| Compound | Symmetry | Method | Average volume per atom [Å3/atom] | lab value |
|---|---|---|---|---|
| AlBN2 | Pna21 | r²SCAN | 8.0 | - |
| KSrAs | P4/nmm | r2SCAN+rVV10 | 37.4 | - |
| Be3B11C2 | Cm | r²SCAN | 7.2 | - |
| ordered In0.75Ga0.25Br | Pm, #6 | r2SCAN+rVV10 | 30.1 | - |
| Ag2S | Fd-3m, #227 | r2SCAN+rVV10 | 18.3 | Ag2S (P21/c): volume 18.93 Å³/atom (diffraction) |
| YHfNbO6 | Pc | r²SCAN | 12.1 | - |
| Cr2BPS6 | R3 | PBE | 20.5 | - |
| Cs2NiSe6 | C2/m, #12 | r2SCAN+rVV10 | 31.8 | - |
| Hf(CN2)2 | P2/m, #10 | r2SCAN+rVV10 | 14.6 | - |
| Tl2UTcO6 | Fm-3m, #225 | r²SCAN | 14.2 | - |
| CoAlSi2 | I-4m2, #119 | r²SCAN | 14.2 | - |
| Ti3N4 | C2/m, #12 | r²SCAN | 10.6 | - |
| Rh2Pt4GeSi | Cm | r²SCAN | 14.6 | - |
| PbNi3O6 | C2/m, #12 | r²SCAN | 12.3 | - |
| CuRhP2S6 | P-31c, #163 | r2SCAN+rVV10 | 18.9 | - |
| Ba2AlUO6 | Fm-3m, #225 | r2SCAN+U | 14.0 | - |
| LiCuO2 | C2/m, #12 | r2SCAN+rVV10 | 9.1 | - |
| brannerite-type ZnV2O6 | C2/m | r2SCAN+U | 11.1 | ZnV2O6 (C2): volume 11.07 Å³/atom (diffraction) |
| RbICl2 | R-3m, #166 | r2SCAN+rVV10 | 32.1 | - |
| MgC2 | P42/mnm | HSE06 | 12.7 | - |
| AgPb4O4Cl | P4/n | r2SCAN+rVV10 | 20.8 | volume 21.02 Å³/atom (diffraction) |
| In7IrSiO8 | F-43m | PBE | 15.8 | - |
| Gd2BeSi2 | P4/mbm, #127 | r²SCAN | 19.9 | - |
| Li2EuSb2 | P4/nmm, #129 | PBE | 24.0 | - |